DFT results

Sr2PdSe [R-3m]
functional: PBEsol
remark: without LO-TO splitting
top optical phonon: 159 cm-1

Rb₂SO₂F₄ [I4/mmm]
functional: r²SCAN
remark: without LO-TO splitting
top optical phonon: 1165 cm-1

V₂MoO₈ [Cmm2], under uniaxial strain of -0.75% in the [010] direction
functional: PBEsol
remark: without LO-TO splitting
top optical phonon: 976 cm-1

MgCdO₂ [R3m]
functional: PBEsol
remark: without LO-TO splitting
top optical phonon: 551 cm-1

L21 TiCo₂Ga, ε_biax = +1.5% in the (001) plane
functional: PBEsol
remark: without LO-TO splitting
top optical phonon: 278 cm-1

Ga₄NP₂Sb [P4̄m2]
functional: HSE03
remark: without LO-TO splitting
top optical phonon: 446 cm-1

Pb₃Sn₂Se₄Te [R3m], strained +4.5% in shear between [0001] and [11̄00]
functional: PBEsol
remark: without LO-TO splitting
top optical phonon: 155 cm-1

PtNi4Al5 [P4/mmm]
functional: PET-OMat-S (machine-learned potential)
remark: without LO-TO splitting
top optical phonon: 352 cm-1

LaAgF4 [P4/mmm]
functional: WC
remark: without LO-TO splitting
top optical phonon: 374 cm-1

HfPt [P4/nmm]
functional: SOGGA
remark: without LO-TO splitting
top optical phonon: 154 cm-1

Ga₃AlN₄ [I4̄2m]
functional: GFN1-xTB (tight binding)
remark: without LO-TO splitting
top optical phonon: 513 cm-1

Y₂CN₂O₂ [P6₃/mmc]
functional: PBEsol
remark: without LO-TO splitting
top optical phonon: 2203 cm-1

In2S2Se [Cc]
functional: PBEsol
remark: without LO-TO splitting
top optical phonon: 342 cm-1

BeCd₂S₂Se [Imm2]
functional: PET-OMAD-S (machine-learned potential)
remark: without LO-TO splitting
top optical phonon: 502 cm-1

cadmium germanium phosphide chalcopyrite, under uniaxial strain of -1.5% in the [001] direction
functional: optB88-vdW
remark: without LO-TO splitting
top optical phonon: 357 cm-1

WMn2Pt [P4/mmm], +0.8% uniaxial strain along [110]
functional: PBEsol
remark: without LO-TO splitting
top optical phonon: 265 cm-1

O1-nickel dioxide [P3̄m1], under uniaxial strain of -1.6% in the [11̄00] direction
functional: r2SCAN+D3(BJ)
remark: without LO-TO splitting
top optical phonon: 689 cm-1

ThCr2Si2-type LaNi₂As₂, ε_biax = +1.5% in the (001) plane
functional: LDA
remark: without LO-TO splitting
top optical phonon: 251 cm-1

TeAsCl [P6₃mc], under uniaxial strain of +2.4% in the [11̄00] direction
functional: rVV10
remark: without LO-TO splitting
top optical phonon: 240 cm-1

Ag₃NbSe₄ [P4̄3m]
functional: PBEsol
remark: without LO-TO splitting
top optical phonon: 282 cm-1

Ta3Nb2CN4 [P3m1]
functional: SevenNet-l3i5 (machine-learned potential)
remark: without LO-TO splitting
top optical phonon: 673 cm-1

NiB [Cmcm], +4.5% shear strain between [010] and [100]
functional: HSE03
remark: without LO-TO splitting
top optical phonon: 796 cm-1

W₂CoIr₃ [R3̄m], in the Nb₂CoIr₃ lattice
functional: HSE06
remark: without LO-TO splitting
top optical phonon: 368 cm-1

strontium hexafluorogermanate (SrGeF₆) [Fm3̄m], ε_biax = +1.2% in the (111) plane
functional: r²SCAN
remark: without LO-TO splitting
top optical phonon: 658 cm-1

MgSnPAs [I2₁2₁2₁]
functional: PBEsol
remark: without LO-TO splitting
top optical phonon: 337 cm-1

InGa₃P₂Bi₂ [Amm2]
functional: PBEsol
remark: without LO-TO splitting
top optical phonon: 308 cm-1

Pt₃Al [Fm3̄m]
functional: PBEsol
remark: without LO-TO splitting
top optical phonon: 211 cm-1

TiWVC₃ [P3m1], ε_biax = -0.5% in the (101̄0) plane
functional: PBEsol
remark: without LO-TO splitting
top optical phonon: 693 cm-1

Ni₂Cu₃ [R3̄m]
functional: PBEsol
remark: without LO-TO splitting
top optical phonon: 287 cm-1

chalcopyrite zinc germanium phosphide, ε_biax = +1% in the (110) plane
functional: SevenNet-0 (machine-learned potential)
remark: without LO-TO splitting
top optical phonon: 305 cm-1
observed: unstrained ZnGeP2 (I-42d): highest zone-centre phonon = 399 cm⁻¹ (optical phonon spectroscopy)

YRhH6 [R-3m]
functional: r²SCAN
remark: without LO-TO splitting
top optical phonon: 2069 cm-1

nickel metasilicate (NiSiO₃) [R3̄], -2.25% [0001] uniaxial strain, lateral dimensions fixed
functional: PBEsol
remark: without LO-TO splitting
top optical phonon: 775 cm-1